With MACE-MPA-0 (machine-learned potential), we obtain for Re4Fe2CoNi3 (space group P4mm) (remark: without LO-TO splitting) a highest zone-center phonon frequency of 249 cm⁻¹.
Calculations on silver(I) cyanide (space group P6mm) with rev-vdW-DF2 (remark: without LO-TO splitting) yield a highest zone-center phonon frequency of 2244 cm⁻¹. In the lab, AgCN (R3m) shows a highest zone-centre phonon of 2164 cm⁻¹ (powder, infrared spectroscopy).
With PBEsol, we obtain for SrHfTeO6 (space group P312) (remark: without LO-TO splitting) a highest zone-center phonon frequency of 673 cm⁻¹.
Calculations on Mg4Pd3Cd (space group R-3m) with PET-MAD-S 1.6 (machine-learned potential) (remark: without LO-TO splitting) yield a highest zone-center phonon frequency of 275 cm⁻¹.
With SevenNet-l3i5 (machine-learned potential), we obtain for IrSnTe (space group P21/c) (remark: without LO-TO splitting) a highest zone-center phonon frequency of 190 cm⁻¹.
Calculations on Y3Mg4Al2 (space group C2/m) with LDA (remark: without LO-TO splitting) yield a highest zone-center phonon frequency of 301 cm⁻¹.
Calculations on WMo2SnSe8 (space group P3m1) with rVV10 (remark: without LO-TO splitting) yield a highest zone-center phonon frequency of 321 cm⁻¹.
Calculations on Cu3Mg (space group Pm-3m) with EAM (force field) (remark: without LO-TO splitting) yield a highest zone-center phonon frequency of 340 cm⁻¹.
Calculations on Sc2Pd6B (space group Fm-3m) with LDA (remark: without LO-TO splitting) yield a highest zone-center phonon frequency of 592 cm⁻¹.
With LDA, we obtain for V2ZrCo3 (space group P4/mmm) (remark: without LO-TO splitting) a highest zone-center phonon frequency of 280 cm⁻¹.
Calculations on LuRhH6 (space group R-3m) with PET-OMat-S (machine-learned potential) (remark: without LO-TO splitting) yield a highest zone-center phonon frequency of 2033 cm⁻¹.
Calculations on NbRu5Si4 (space group P4/mmm) with PBEsol (remark: without LO-TO splitting) yield a highest zone-center phonon frequency of 456 cm⁻¹.
Calculations on ordered BaMg2Si1.5Ge0.5O7 (space group Pm) with MACE-MPA-0 (machine-learned potential) (remark: without LO-TO splitting) yield a highest zone-center phonon frequency of 964 cm⁻¹.
Calculations on TiReS3Se (space group R3m) with rVV10 (remark: without LO-TO splitting) yield a highest zone-center phonon frequency of 383 cm⁻¹.
With vdW-DF3-opt2, we obtain for LaHf (space group Pm-3m) (remark: without LO-TO splitting) a highest zone-center phonon frequency of 127 cm⁻¹.
Calculations on tellurium(VI) fluoride (space group Im-3m) (6 GPa) with MACE-MPA-0+D3(BJ) (machine-learned potential) (remark: without LO-TO splitting) yield a highest zone-center phonon frequency of 699 cm⁻¹.
With SevenNet-l3i5 (machine-learned potential), we obtain for Pr2CoCrO6 (space group R-3) (remark: without LO-TO splitting) a highest zone-center phonon frequency of 602 cm⁻¹.
Calculations on InCoS2 (space group R-3m) with LDA (remark: without LO-TO splitting) yield a highest zone-center phonon frequency of 395 cm⁻¹.
Calculations on Mg3PtAg2 (space group P4/mmm) with PBEsol (remark: without LO-TO splitting) yield a highest zone-center phonon frequency of 302 cm⁻¹.
With PET-OMat-S (machine-learned potential), we obtain for TaTi5Co2 (space group P-4m2) (remark: without LO-TO splitting) a highest zone-center phonon frequency of 315 cm⁻¹.
Calculations on Fe6BSi2 (space group P-62m) with PET-OMat-S (machine-learned potential) (remark: without LO-TO splitting) yield a highest zone-center phonon frequency of 603 cm⁻¹.
With PBEsol, we obtain for LuBiAl2O6 (space group P4/mmm) (remark: without LO-TO splitting) a highest zone-center phonon frequency of 794 cm⁻¹.
With PET-OMat-S (machine-learned potential), we obtain for MoAu7 (space group P-6m2) (remark: without LO-TO splitting) a highest zone-center phonon frequency of 174 cm⁻¹.
Calculations on ZrW3 (space group Immm) with EAM (force field) (remark: without LO-TO splitting) yield a highest zone-center phonon frequency of 253 cm⁻¹.
With rVV10, we obtain for methyl cyanide (space group P21/c) (remark: without LO-TO splitting) a highest zone-center phonon frequency of 3037 cm⁻¹. In experiments on it, the highest zone-centre phonon is 3000 cm⁻¹ (81 K, infrared transmission).
Calculations on W2InC (space group P63/mmc) with PET-OMat-S (machine-learned potential) (remark: without LO-TO splitting) yield a highest zone-center phonon frequency of 590 cm⁻¹.
With PET-OMAD-S (machine-learned potential), we obtain for AuSbTe (space group C2/c) (remark: doubtful: it relaxed to a cell whose proportions differ from the given one's by over 8%; without LO-TO splitting) a highest zone-center phonon frequency of 159 cm⁻¹. Experimentally, it has a highest zone-centre phonon of 159 cm⁻¹ (micro-Raman).
Calculations on cesium monouranate (space group I4/mmm) with PBEsol (remark: without LO-TO splitting) yield a highest zone-center phonon frequency of 661 cm⁻¹.
Calculations on RuCo2IrRh2Al6 (space group Pmm2) with PET-OMat-S (machine-learned potential) (remark: without LO-TO splitting) yield a highest zone-center phonon frequency of 410 cm⁻¹.
Calculations on C6H14Cl4CoP2 (space group P21/c) with SevenNet-0+D3(BJ) (machine-learned potential) (remark: without LO-TO splitting) yield a highest zone-center phonon frequency of 3088 cm⁻¹.
With rigid-ion Morse (force field), we obtain for titanium orthosilicate (space group Cmmm) (remark: without LO-TO splitting) a highest zone-center phonon frequency of 953 cm⁻¹.
Calculations on Ca8Ni3Pb (space group Pm) with PET-OMat-S (machine-learned potential) (remark: without LO-TO splitting) yield a highest zone-center phonon frequency of 223 cm⁻¹.